PBE+D3(BJ) predicts that the (10-10) surface of Cu2InAlO4 [P-3m1] (13.3 Å film) has a theoretical band gap of 0.48 eV.

HSE06@PBE predicts that the (110) surface of AlN [F-43m] (9.3 Å film) has a theoretical band gap of 3.88 eV. Experimentally, bulk AlN (zincblende, F-43m) has a band gap of 5.34 eV.

PBE predicts that an atomically thin sheet of WMoS3Se [Cm, No. 8] (1 layer thick) has a theoretical band gap of 1.72 eV.

LDA predicts that an atomically thin sheet of Zn2NCl [P3m1, No. 156] (4-layer) has a theoretical band gap of 0.00 eV. Experimentally, bulk Zn2NCl (Pna21) has a band gap of 3.21 eV.

PBE predicts that the (110) surface of zinc-blende GaAs [F-43m] (12.2 Å film) has a theoretical band gap of 0.86 eV. In experiments on bulk GaAs (F-43m), the band gap is 1.43 eV (bulk).

PBEsol predicts that MgAl(001) surface [Fd-3m, No. 227] (thickness t = 10.6 Å) has a theoretical band gap of 0.00 eV. In experiments on bulk MgAl (phase not stated), the band gap is 0 eV (metallic, no gap).

rev-vdW-DF2 gives a (001) surface slab of NiSi (thickness ≈ 8 Å, Ge substituted for the outermost Si) a theoretical band gap of 0.00 eV.

optB88-vdW predicts that a sheet of Ge2SSe [P21/m] (3 layers) has a theoretical band gap of 1.19 eV. In experiments on bulk Ge2SSe (alloy, Pnma), the band gap is 1.28 eV (optical absorption).

PBE0@PBE gives the (11-20) surface of AgTaO3 [R-3c] (8.2 Å film) a theoretical band gap of 4.31 eV.

PBE predicts that InSn(010) surface [C2/m, No. 12] (thickness t = 11.3 Å) has a theoretical band gap of 0.00 eV. When bulk InSn (phase not stated) is measured, the band gap is 0 eV (a metal, no gap).

PBE gives SnGeSi2O8 [P1, No. 1] a theoretical band gap of 2.97 eV.

r2SCAN gives AlBN2(11-20) surface [P3m1, No. 156] (thickness t = 5.7 Å) a theoretical band gap of 2.79 eV.